First-principles data

Formula, Space group, Case, Theory, Remark, Result, experiment
AlCuBaSi2, I-4m2, -, vdW-DF3-opt1, -, D(E) averaged from about 0.2 eV below to about 0.2 eV above EF 0.221 states/eV per atom, -
Li3Te, Pm-3m, in the Ag3Te lattice, HSE06 hybrid DFT, -, D(E) averaged from about 0.2 eV below to about 0.2 eV above EF 0.166 states/eV per atom, -
PdCoSi4, R-3m, -, HSEsol+SOC, -, D(E) averaged from about 0.2 eV below to about 0.2 eV above EF 0.147 states/eV per atom, -
AgZn2BaSi, I4mm, -, r2SCAN+SOC, -, D(E) averaged from about 0.2 eV below to about 0.2 eV above EF 0.370 states/eV per atom, -
NbZrBa2O6, Fm-3m, at 4 gigapascals, optB88-vdW, -, D(E) averaged from about 0.2 eV below to about 0.2 eV above EF 0.216 states/eV per atom, -
Ti2Cu, P21/m, -, optB86b-vdW, -, D(E) averaged from about 0.2 eV below to about 0.2 eV above EF 1.142 states/eV per atom, -
Cu3AsS4, P-43m, [110] axis strained uniaxially by +1%, DFT-LDA, -, D(E) averaged from about 0.2 eV below to about 0.2 eV above EF 0.323 states/eV per atom, -
In3GaN2As2, P3m1, -, mBEEF, -, D(E) averaged from about 0.2 eV below to about 0.2 eV above EF 0.089 states/eV per atom, -
Co2MnMg, P4/mmm, -, DFT-LDA, -, D(E) averaged from about 0.2 eV below to about 0.2 eV above EF 0.986 states/eV per atom; Fermi-surface average of vF 1.806 10⁵ m/s; degree of spin polarisation around EF 39.79 %; maximum atom-resolved spin moment 1.931 μB, -
WRu5, P-62m, -, DFT-LDA, -, D(E) averaged from about 0.2 eV below to about 0.2 eV above EF 0.727 states/eV per atom, -
scandium digermanide, Cmcm, [001] axis strained uniaxially by +1.2%, MS1, -, D(E) averaged from about 0.2 eV below to about 0.2 eV above EF 0.380 states/eV per atom, -
Mg2ScAu, P4mm, -, SCAN+rVV10, -, D(E) averaged from about 0.2 eV below to about 0.2 eV above EF 0.421 states/eV per atom, -
TaSi, I41md, -, DFT (PBEsol), -, D(E) averaged from about 0.2 eV below to about 0.2 eV above EF 0.822 states/eV per atom; Fermi-surface average of vF 2.440 10⁵ m/s, -
Al3VZr2, R-3m, -, r2SCAN+SOC, -, D(E) averaged from about 0.2 eV below to about 0.2 eV above EF 0.744 states/eV per atom; maximum atom-resolved spin moment 1.286 μB; maximum absolute m_orb over all atomic sites 0.038 μB, -
ZnPt3, P-6m2, -, r2SCAN meta-GGA, -, "D(E) averaged from about 0.2 eV below to about 0.2 eV above EF 0.789 states/eV per atom; Fermi-surface average of vF 5.030 10⁵ m/s; ħω_p (directional average) 7.035 eV; intraband plasma frequency ωp (E ∥ ab) 7.570 eV; Drude plasma frequency for light polarized along c 5.817 eV; bulk resistivity × MFP, directional mean 6.688 10⁻¹⁶ Ω m²", -
rhombohedral lanthanum ferrite, -, -2.4% equibiaxial strain in (0001), r2SCAN meta-GGA, -, D(E) averaged from about 0.2 eV below to about 0.2 eV above EF 0.280 states/eV per atom; degree of spin polarisation around EF -25.27 %; maximum atom-resolved spin moment 3.824 μB; energy difference ΔE with respect to the unstrained lattice 13.61 meV/atom; mean in-plane stress (negative in compression) -6.998 GPa, "unstrained LaFeO3 (orthorhombic perovskite, Pnma): ordered moment = 3.9 μB (for Fe)"
HfPtPd2, P4/mmm, -, DFT-LDA, -, D(E) averaged from about 0.2 eV below to about 0.2 eV above EF 0.183 states/eV per atom; Fermi-surface average of vF 3.471 10⁵ m/s, -
SrPd2Al, Pmmn, -, DFT (PBEsol), -, D(E) averaged from about 0.2 eV below to about 0.2 eV above EF 0.372 states/eV per atom; shear modulus (VRH average) 25.04 GPa; aggregate Young's modulus Y (VRH) 65.97 GPa; Poisson's ratio (Hill) 0.317; longitudinal acoustic velocity (polycrystalline average) 3.852 km s⁻¹; transverse elastic wave velocity in the polycrystal 1.992 km s⁻¹, -
FePt2In, P4/mmm, -, LDA (VWN), not the ground state, D(E) averaged from about 0.2 eV below to about 0.2 eV above EF 0.702 states/eV per atom; Fermi-surface average of vF 3.977 10⁵ m/s; degree of spin polarisation around EF -56.39 %; maximum atom-resolved spin moment 2.936 μB, -
LiAuCa, Imm2, at 3 gigapascals, r2SCAN+SOC, -, D(E) averaged from about 0.2 eV below to about 0.2 eV above EF 0.439 states/eV per atom, -
CrV, Pm-3m, -, GW (G0W0@PBE), -, D(E) averaged from about 0.2 eV below to about 0.2 eV above EF 1.002 states/eV per atom; Fermi-surface average of vF 4.285 10⁵ m/s, -
Cd3Pt2Sr, P6/mmm, -, WC, -, D(E) averaged from about 0.2 eV below to about 0.2 eV above EF 0.378 states/eV per atom, -
WRu2Cu, P4/mmm, on the lattice of WPt2Cu, WC, -, D(E) averaged from about 0.2 eV below to about 0.2 eV above EF 1.267 states/eV per atom, -
PtBaSb2, P2/m, -, DFT (PBEsol), -, "D(E) averaged from about 0.2 eV below to about 0.2 eV above EF 0.161 states/eV per atom; Fermi-surface average of vF 5.334 10⁵ m/s; shear modulus (VRH average) 25.58 GPa; aggregate Young's modulus Y (VRH) 66.01 GPa; ħω_p (directional average) 2.540 eV; bulk resistivity × MFP, directional mean 53.75 10⁻¹⁶ Ω m²", -
NbWTi2C4, R3m, -, HSE06 hybrid DFT, -, D(E) averaged from about 0.2 eV below to about 0.2 eV above EF 0.265 states/eV per atom, -
ordered Sn0.25Si0.25Ge0.5, P3m1, at 3 gigapascals, DFT (PBEsol), -, D(E) averaged from about 0.2 eV below to about 0.2 eV above EF 0.116 states/eV per atom, -
YZrZn2, Amm2, -, r2SCAN+SOC, -, D(E) averaged from about 0.2 eV below to about 0.2 eV above EF 1.113 states/eV per atom; Fermi-surface average of vF 2.296 10⁵ m/s, -
Ag4ZrY, Cmmm, -, r2SCAN-L, -, D(E) averaged from about 0.2 eV below to about 0.2 eV above EF 0.526 states/eV per atom, -
HfSe, P63/mmc, -, DFT (PBEsol), doubtful, D(E) averaged from about 0.2 eV below to about 0.2 eV above EF 0.325 states/eV per atom; Fermi-surface average of vF 4.346 10⁵ m/s, -
B5N4Sb, Imm2, -, GFN1-xTB (tight binding), -, D(E) averaged from about 0.2 eV below to about 0.2 eV above EF 0.095 states/eV per atom, -
Sn4CuPd2, R-3m, -1.6% equibiaxial strain in (10-10), HSE06 hybrid DFT, -, D(E) averaged from about 0.2 eV below to about 0.2 eV above EF 0.297 states/eV per atom; energy difference ΔE with respect to the unstrained lattice 3.962 meV/atom; mean in-plane stress (negative in compression) -1.793 GPa, -
NbWC2, R3m, -, TM, -, D(E) averaged from about 0.2 eV below to about 0.2 eV above EF 0.364 states/eV per atom; Fermi-surface average of vF 4.955 10⁵ m/s, -